Simulation summary

We ran DFT (r2SCAN) on ScGaN2 (space group P3m1) (on the lattice of InGaN2) and found that its lowest optical phonon at the zone centre (negative if imaginary) is 137.9 cm⁻¹. As measured, ScIn3 (Pm-3m) has a = 4.46 Å (diffraction). We ran DFT (PBEsol) on L12 ScIn3 and found that its lattice constant a is 4.450 Å, its density is 7.336 g/cm³, its mean distance to the nearest neighbour is 3.147 Å, its shortest distance from In to its first shell of neighbours is 3.147 Å and its longest distance from In to its first shell of neighbours is 3.147 Å. We ran HSE03 on InGa2As3 (space group P63mc) and found that its calculated smallest direct gap is 0.522 eV. When tetragonal PbCdTe2 (space group P4/mmm, No. 123) is calculated with DFT (PBE), the mean Fermi velocity is 5.449 10⁵ m/s.